Calculated properties

At the LDA level, HfOS (#198) shows a hole eff. mass (directional harmonic avg.) of 0.580 m_e.

According to LDA, AlNbO4 (#15) has a hole eff. mass (directional harmonic avg.) of 1.062 m_e, a Voigt–Reuss–Hill shear modulus of 110.2 GPa, an aggregate Young's modulus Y (VRH) of 289.1 GPa, a Poisson's ratio (Hill) of 0.311 and a longitudinal acoustic velocity (polycrystalline average) of 8.515 km/s.

At the LDA level, xenotime-type LuAsO4 (remark: doubtful) shows a hole eff. mass (directional harmonic avg.) of 2.327 m_e.

At the PBEsol level, K4ICl3 (Pm-3m) shows a hole eff. mass (directional harmonic avg.) of 1.232 m_e, a Voigt–Reuss–Hill shear modulus of 8.43 GPa, an aggregate Young's modulus Y (VRH) of 21.49 GPa, a highest phonon frequency at q = 0 for the cell used in the calculation of 177.4 cm⁻¹, an E_mix (ref. KCl and KI, both Fm-3m) of 44.85 meV atom⁻¹ and a Poisson's ratio (Hill) of 0.274.

According to PBE, In2AlN3 (#164) (remark: doubtful) has a hole eff. mass (directional harmonic avg.) of 0.683 m_e.

At the rVV10 level, B2NP (I-42d) (+0.5% biaxial strain in the (110) plane) shows a hole eff. mass (directional harmonic avg.) of 0.879 m_e.

According to r2SCAN+D3(BJ), MgZnO2 (#187) has a hole eff. mass (directional harmonic avg.) of 1.020 m_e.

At the GLLB-SC level, zinc blende CdS (biaxially strained by +2.4% in the (001) plane) shows a hole eff. mass (directional harmonic avg.) of 0.411 m_e. Experiment gives unstrained CdS (P63mc) a hole mass of 0.8 m_e (300 K).

According to TASK, SnGeSi4 (I-4m2) has a hole eff. mass (directional harmonic avg.) of 0.161 m_e.

According to PBE, rock-salt CaSe (Fm-3m) has a hole eff. mass (directional harmonic avg.) of 0.402 m_e.

At the PBEsol level, cubic BP (+2.4% uniaxial deformation along [001], cell otherwise fixed) shows a hole eff. mass (directional harmonic avg.) of 0.274 m_e, an E_strain of 7.007 meV atom⁻¹ and a stress along the uniaxial loading direction (positive for tension) of 8.096 GPa.

According to WC, KNa3O2 (#224) (remark: doubtful) has a hole eff. mass (directional harmonic avg.) of 4.746 m_e.

According to PBEsol, ScAlN2 (#156) (remark: doubtful) has a hole eff. mass (directional harmonic avg.) of 7.856 m_e.

At the PBE level, alpha-Li2O (biaxially strained by -1% in the (001) plane) shows a hole eff. mass (directional harmonic avg.) of 1.326 m_e, an E_strain of 1.091 meV atom⁻¹ and a direction-averaged in-plane stress σ_ip (positive for tension) of -2.079 GPa.

At the SCAN level, BaTe3 (#113) (remark: doubtful: this method may have relaxed the cell to another structure than the given one) shows a hole eff. mass (directional harmonic avg.) of 2.624 m_e.

At the r2SCAN+D3(BJ) level, SrGaSiH (#156) (biaxially strained by +1% in the (0001) plane) shows a hole eff. mass (directional harmonic avg.) of 0.743 m_e, an E_strain of 1.759 meV atom⁻¹ and a direction-averaged in-plane stress σ_ip (positive for tension) of 1.746 GPa.

At the mBJ level, ZnSiN2 (#156) shows a hole eff. mass (directional harmonic avg.) of 0.864 m_e.

At the PBE level, 2H-ZnS shows a hole eff. mass (directional harmonic avg.) of 0.435 m_e. As measured, ZnS (P63mc) has a hole mass of 0.49 m_e (in the basal plane, top).

At the PBE level, Li3As (#225) (lattice fixed to that of Li3Sb) shows a hole eff. mass (directional harmonic avg.) of 0.360 m_e.

According to RPBE, zinc blende GaP (#216) (under 1.5 GPa) has a hole eff. mass (directional harmonic avg.) of 0.199 m_e. In experiments on GaP (F-43m) at ambient pressure, the hole mass is 0.67 m_e (300 K).

According to PBEsol, Ga2AlP3 (#119) (lattice fixed to that of In2AlP3) has a hole eff. mass (directional harmonic avg.) of 0.170 m_e.

According to PBEsol, Li8Te3S (#221) has a hole eff. mass (directional harmonic avg.) of 0.486 m_e, a Voigt–Reuss–Hill shear modulus of 21.77 GPa, an aggregate Young's modulus Y (VRH) of 52.69 GPa, a highest phonon frequency at q = 0 for the cell used in the calculation of 438.4 cm⁻¹, an E_mix (ref. Li2S and Li2Te, both Fm-3m) of 26.86 meV atom⁻¹ and a Poisson's ratio (Hill) of 0.210.

According to mBJ, zinc-blende InP (F-43m) (-1.2% uniaxial strain along [111]) has a hole eff. mass (directional harmonic avg.) of 0.254 m_e. In experiments on unstrained InP (F-43m), the hole mass is 0.4 m_e (298 K).

According to PBE, α-GeTe (#160) (biaxially strained by +0.8% in the (0001) plane) has a hole eff. mass (directional harmonic avg.) of 0.237 m_e. In the lab, GeTe (R3m) shows a hole mass of 0.3 m_e (2e+20 carriers per cm³, density-of-states).

According to SCAN, cubic SrF2 (Fm-3m) (at 15 GPa) (remark: doubtful) has a hole eff. mass (directional harmonic avg.) of 2.950 m_e.

At the rev-vdW-DF2 level, BN (#187) (biaxially strained by -4.5% in the (0001) plane) (remark: doubtful) shows a hole eff. mass (directional harmonic avg.) of 0.854 m_e.

According to PBEsol, cubic CeO2 (under 5 GPa) has a hole eff. mass (directional harmonic avg.) of 1.308 m_e.

At the GLLB-SC level, Li8PtO6 (#148) shows a hole eff. mass (directional harmonic avg.) of 3.139 m_e.

According to PBE, YGaN2 (P-4m2) has a hole eff. mass (directional harmonic avg.) of 1.402 m_e.

At the PBEsol+D3(BJ) level, CaMg2Sb2 (#164) shows a hole eff. mass (directional harmonic avg.) of 0.212 m_e.

According to PW91, sphalerite ZnSe (biaxially strained by +1.5% in the (001) plane) has a hole eff. mass (directional harmonic avg.) of 0.206 m_e, an E_strain of 2.251 meV atom⁻¹ and a direction-averaged in-plane stress σ_ip (positive for tension) of 1.064 GPa. When unstrained ZnSe (zincblende, F-43m) is measured, the hole mass is 0.6 m_e (300 K).

At the PBE level, SiC (#156) shows a hole eff. mass (directional harmonic avg.) of 0.572 m_e. In the lab, SiC (phase not stated) shows a hole mass of 1 m_e.